{"formula": "SrCu9Zn2", "sg": "I4_1/amd", "xc": "r2SCAN meta-GGA", "volume [Å³/atom]": 14.0}
{"formula": "BaTiF6", "sg": "Fm-3m", "xc": "r2SCAN+U+rVV10", "volume [Å³/atom]": 22.1}
{"formula": "Pb2WO5", "sg": "C2/m", "xc": "HSE06 hybrid DFT", "volume [Å³/atom]": 18.3}
{"formula": "Ti4AgIn", "sg": "Cmmm", "xc": "r2SCAN meta-GGA", "volume [Å³/atom]": 17.8}
{"formula": "PrGaTe2", "sg": "Cmcm", "xc": "r2SCAN+rVV10", "volume [Å³/atom]": 32.1}
{"formula": "K2PdF4", "sg": "C2/m", "xc": "rev-vdW-DF2", "volume [Å³/atom]": 17.4}
{"formula": "K2GeAs2", "sg": "Ibam", "xc": "r2SCAN meta-GGA", "volume [Å³/atom]": 30.9, "measured": "volume 30.58 Å³/atom (diffraction)"}
{"formula": "InSbO4", "sg": "P2_1/c", "xc": "r2SCAN meta-GGA", "volume [Å³/atom]": 12.2}
{"formula": "GaPSe2S2", "sg": "P222", "xc": "r2SCAN+rVV10", "volume [Å³/atom]": 26.8}
{"formula": "Ta2S", "sg": "C2/m", "xc": "r2SCAN meta-GGA", "volume [Å³/atom]": 17.4, "measured": "Ta2S (Pbcm): volume 17.35 Å³/atom (diffraction)"}
{"formula": "Y2NiZn", "sg": "P2_1/m", "xc": "r2SCAN+rVV10", "volume [Å³/atom]": 21.4}
{"formula": "Sb4Te3S3", "sg": "R3m", "xc": "HSE06+D3", "volume [Å³/atom]": 26.4}